Computed values

compound	space group	theory	V/N [Å³/atom]	expt.
Rh2HfSi	P63/mmc	PBE	16.0	-
Fe3N2NaO2	P21, No. 4	r2SCAN	12.0	-
CoMnO3	R-3, No. 148	r²SCAN+U	9.7	-
Ge2Mo3V3	R32, No. 155	r2SCAN	14.1	-
BrI2In	C2/m, No. 12	r²SCAN+rVV10	42.6	-
F6TlV	R-3, No. 148	r2SCAN	15.9	-
Ba2Cu2La2O11Tc2	P4/mmm, No. 123	r²SCAN+rVV10	13.0	-
BaGe5	Imma, No. 74	r2SCAN	23.8	volume = 23.24 Å³/atom (293 K, diffraction)
SrSe11O23	Pc	r²SCAN+rVV10	14.6	-
Rb3BO3	Cmcm	PBE	22.4	-
NaBF4	I41/a	r2SCAN	10.6	NaBF4 (Cmcm): volume = 12.11 Å³/atom (diffraction)
HLiO	P4/nmm, No. 129	r²SCAN+D4	8.6	volume = 9.08 Å³/atom (diffraction)